DFT results

PBEsol+DMFT gives rhombohedral NiAu2Sn4 intermetallic (No. 166) a maximum long-time d-shell magnetic moment in the paramagnetic phase of 0.071 μ_B, a largest instantaneous d-shell magnetic moment of 0.960 μ_B and a quasiparticle mass renormalization of 1.097.
r2SCAN+SOC predicts that monoclinic NdBiO2Te (No. 11) has a hole effective mass (harmonic mean over directions) of 0.519 m₀, a largest single-site spin moment (m_max) of 2.665 μ_B and a largest absolute orbital contribution to an atom's magnetic moment of 0.589 μ_B.
PBEsol gives BaSr2Ti3O9 (P4/mmm) (+1% biaxial strain in the (100) plane) a V/N of 12.2 A^3/atom.
evGW@r2SCAN predicts that POCl3 (Pmn21) (at 4.5 GPa) has a calculated bandgap energy of 8.71 eV.
PBEsol predicts that orthorhombic In3Ga2As3Sb2 (No. 44) has a V/N of 28.4 A^3/atom.
rev-vdW-DF2 predicts that HNiSe2 (Pmn21) has a ΔHf of -0.15 eV atom⁻¹.
MACE-MPA-0 (machine-learned potential) gives Ti2Co3NiSiGe3 (P1) (-2% uniaxial strain along [100]) a V/N of 13.7 A^3/atom.
PBEsol predicts that cubic Ta6PdPt intermetallic (No. 200) has a ΔHf of -0.30 eV atom⁻¹.
r2SCAN+rVV10 predicts that monoclinic VPtS3Se (No. 6) (keeping the SnPtS3Se lattice) has an electronic density of states near the Fermi level (within about 0.2 eV) of 0.496 states/eV per atom, a degree of spin polarisation around EF of 60.52 % and a largest single-site spin moment (m_max) of 1.437 μ_B.
LDA gives VCr7 (I4/mmm) (at 6 GPa) an electronic density of states near the Fermi level (within about 0.2 eV) of 0.593 states/eV per atom.
HSE06 gives ZnSnP14 (Pnma) (-3% uniaxial strain along [010]) (remark: doubtful) a ΔE vs. the undeformed cell of 11.32 meV atom⁻¹.
r2SCAN predicts that rhombohedral sodium uranium oxide (NaUO4) (No. 166) (+1.2% equibiaxial strain in (0001)) has a lowest Γ-point phonon frequency excluding acoustic modes (imaginary reported as negative) of 120.2 cm⁻¹.
PET-MAD-S 1.6 (machine-learned potential) gives CuCdAlTe3 (Cm) a V/N of 29.8 A^3/atom.
TASK gives monoclinic HfSe3 (hafnium triselenide) (No. 11) (-1% equibiaxial strain in (001)) a strong-absorption onset (α = 10 μm⁻¹) of 2.148 eV, a reflectance at 589 nm of 31.53 %, a real part of the complex refractive index at 589 nm of 3.513, an extinction coefficient k at 589 nm of 0.396, a real part of the complex refractive index at 193 nm of 2.295 and an extinction coefficient k at 193 nm of 1.674.
PBEsol predicts that chalcopyrite magnesium silicon phosphide ([110] axis strained uniaxially by -4.5%) has an effective mass of electrons of 0.34 m₀.
PBEsol+D3(BJ) gives SrGeF (R-3m) (+6.75% shear strain between [1-100] and [11-20]) a calculated bandgap energy of 0.32 eV.
PBEsol+D3 predicts that BaCaSn2O6 (P4/mmm) has a ΔHf of -2.30 eV atom⁻¹.
r2SCAN predicts that orthorhombic Ru3NiAl4 intermetallic (No. 65) has a density of 7.539 g/cc, an average nearest-neighbour interatomic distance of 2.539 angstrom, a lattice parameter a of 5.873 angstrom, a cell parameter along the b axis of 11.74 angstrom, a lattice parameter c of 3.001 angstrom and an avg. NN distance at the Ni site (8 neighbors) of 2.574 angstrom.
HSE06 predicts that MgCd3Se4 (C2/m) (+2% uniaxial strain along [100]) has a calculated bandgap energy of 0.65 eV.
PBEsol gives tetragonal uranium iron silicide (UFe4Si4) (No. 87) (+3.6% equibiaxial strain in (001)) (remark: not the ground state) a total magnetic moment per atom of 0.29 μB/atom.
LDA gives γ′-AlCo3 (+3% biaxial strain in (001), no Poisson relaxation) an electronic density of states near the Fermi level (within about 0.2 eV) of 1.697 states/eV per atom, a mean magnitude of the group velocity on the Fermi surface of 1.476 10⁵ m/s, a degree of spin polarisation around EF of -78.81 %, a largest single-site spin moment (m_max) of 1.346 μ_B, a magnetocrystalline anisotropy energy (positive for an easy axis) of 0.011 meV atom⁻¹ and a MAE per unit volume (positive for easy-axis anisotropy) of 0.158 MJ/m³.
In the lab, CoPt3 (Pm-3m) shows an ordered moment of 1.64 μB (for Co, polarized neutron diffraction). PBEsol gives CoPt3 (C2/m) (spins up-up-down) an electronic density of states near the Fermi level (within about 0.4 eV) of 1.326 states/eV per atom, a degree of spin polarisation around EF of -10.65 %, a largest single-site spin moment (m_max) of 1.946 μ_B and a relative energy vs. the run started with all spins parallel of 55.48 meV per Co atom.
Measurements on unstrained Nb3Ge (Pm-3n) find a band gap of 0 eV (a metal, no gap). AM05 predicts that A15 Nb3Ge (Pm-3n) (-1.5% biaxial strain in the (111) plane) has a calculated bandgap energy of 0.00 eV.
r2SCAN gives cubic Cs2NaCoC6N6 (No. 225) a V/N of 20.0 A^3/atom.
PBEsol gives monoclinic GaGeTe3 (No. 11) a ΔHf of -0.11 eV atom⁻¹.
HSE06 predicts that rhombohedral chromium bismuth telluride (CrBiTe2) (No. 166) has a total magnetic moment per atom of 0.00 μB/atom.
SevenNet-l3i5 (machine-learned potential) predicts that cubic NbPd7 intermetallic (No. 225) (pressure: 3 GPa) has a polycrystalline longitudinal elastic wave velocity vl of 5.126 km s⁻¹, a transverse wave speed cT in a polycrystalline solid of 2.290 km s⁻¹ and a θD from the mean sound velocity of 309.3 K.
SevenNet-0 (machine-learned potential) gives Zr6N (P-31m) (-1% uniaxial strain along [11-20]) a V/N of 21.2 A^3/atom.
DD-r2SCANH predicts that CdIn2SiO6 (R3) (R3 order with 62% unlike pairs) has a calculated bandgap energy of 3.77 eV.
mBJ predicts that wolframite-type indium tantalate (-2% equibiaxial strain in (010)) has a hole effective mass (harmonic mean over directions) of 2.432 m₀.
r2SCAN predicts that monoclinic magnesium cadmium mercury telluride (MgCd2Hg2Te5) (No. 8) has a V/N of 35.1 A^3/atom.
In experiments on Mn3Ge (D0_22, I4/mmm) at ambient pressure, the saturation moment per atom is 0.23 μB (298 K, composition Mn3.4Ge). PBEsol gives hexagonal manganese germanide (Mn3Ge) (No. 194) (pressure: 8 GPa) a total magnetic moment per atom of 1.03 μB/atom.